At the DFT-HSE06 level, stannite-type CuMn2InSe4 in I-42m (-2.25% biaxial strain in the (001) plane) shows a volume per atom of 24.9 Å³/atom.
At the DFT-PBEsol level, CsGeSbI6 in P312 shows a volume per atom of 48.4 Å³/atom.
At the r²SCAN+D3(BJ) level, Li2Ca2AsP in P-4m2, No. 115 shows a volume per atom of 23.1 Å³/atom.
At the DFT (LDA) level, CaZrO3 in Cmcm shows a volume per atom of 12.1 Å³/atom. When CaZrO3 (Pm-3m) is measured, the volume is 12.99 Å³/atom (diffraction).
At the vdW-DF2 level, CsVSSe2 in P-1, No. 2 shows a volume per atom of 32.1 Å³/atom.
At the DFT-PBEsol level, NbPtAl2 in Cmmm, No. 65 shows a volume per atom of 15.3 Å³/atom.
At the PET-MAD-S 1.6 (machine-learned potential) level, K2Na2SeTe in P4mm shows a volume per atom of 31.6 Å³/atom.
According to DFT-r2SCAN, WC-type NbN (at a pressure of 5 GPa) has a volume per atom of 10.7 Å³/atom. Measurements on NbN (P-6m2) at ambient pressure find a volume of 10.44 Å³/atom (diffraction).
According to r²SCAN+SOC, ordered AgGe0.5Sn0.5 in P4/mmm, No. 123 has a volume per atom of 19.8 Å³/atom.
At the GFN1-xTB (tight binding) level, Ga3AlSbP3 in Pm shows a volume per atom of 23.4 Å³/atom.
At the DFT-r2SCAN level, AlP in P42/mnm, No. 136 shows a volume per atom of 21.5 Å³/atom.
At the DFT-HSE06 level, TiGe in Immm shows a volume per atom of 17.6 Å³/atom.
According to HISS, SnSi4C2Ge3 in Imm2, No. 44 has a volume per atom of 17.0 Å³/atom.
At the DFT-r2SCAN level, Mo3Co in Cmmm, No. 65 shows a volume per atom of 14.2 Å³/atom.
At the DFT-r2SCAN level, Sn2CGe in P-4m2 shows a volume per atom of 21.8 Å³/atom.
At the DFT-PBEsol level, ordered Na0.5K0.5H in R3m, No. 160 shows a volume per atom of 17.9 Å³/atom.
According to DFT-HSE06, TiSi in P4/mmm, No. 123 has a volume per atom of 14.2 Å³/atom.
According to AM05, Bi2O2S in Pnnm, No. 58 has a volume per atom of 17.5 Å³/atom.
At the HSEsol level, antiperovskite Y3AlC shows a volume per atom of 22.8 Å³/atom.
According to AM05, BaTaBiO6 in P312, No. 149 has a volume per atom of 17.0 Å³/atom.
At the DFT-r2SCAN level, CaAg2S2 in I41/amd shows a volume per atom of 21.6 Å³/atom.
At the DFT-r2SCAN level, In2Ga2As3Sb in P3m1, No. 156 (under uniaxial strain of -1.6% in the [1-100] direction) shows a volume per atom of 27.0 Å³/atom.
At the DFT-PBEsol level, NaAgO in Cmme, No. 67 shows a volume per atom of 15.1 Å³/atom. Measurements on NaAgO (I-4m2) find a volume of 17.37 Å³/atom (diffraction).
At the DFT-HSE06 level, Sn2Ge5C in Cmm2 shows a volume per atom of 22.3 Å³/atom.
At the DFT-r2SCAN level, NiAu in R-3m, No. 166 shows a volume per atom of 14.5 Å³/atom.
At the rev-vdW-DF2 level, Sr3InO in Pm-3m, No. 221 shows a volume per atom of 28.0 Å³/atom.
According to r²SCAN+D3(BJ), HfS3 in P21/m, No. 11 (under uniaxial strain of +1% in the [100] direction) has a volume per atom of 20.5 Å³/atom.
At the DFT-HSE06 level, ordered Sc0.75Al0.25N in Pm-3m, No. 221 shows a volume per atom of 10.7 Å³/atom.
At the DFT-PBEsol level, Sn2SiGe3 in P3m1, No. 156 shows a volume per atom of 26.1 Å³/atom.
At the r²SCAN+rVV10+SOC level, ScW2B4 in Immm, No. 71 shows a volume per atom of 9.9 Å³/atom.
According to MS-B86bl, NbWRuC3 in Amm2, No. 38 has a volume per atom of 10.5 Å³/atom.
At the vdW-DF3-opt2 level, ordered Mg0.25Zn0.75S in P-43m, No. 215 shows a volume per atom of 20.3 Å³/atom.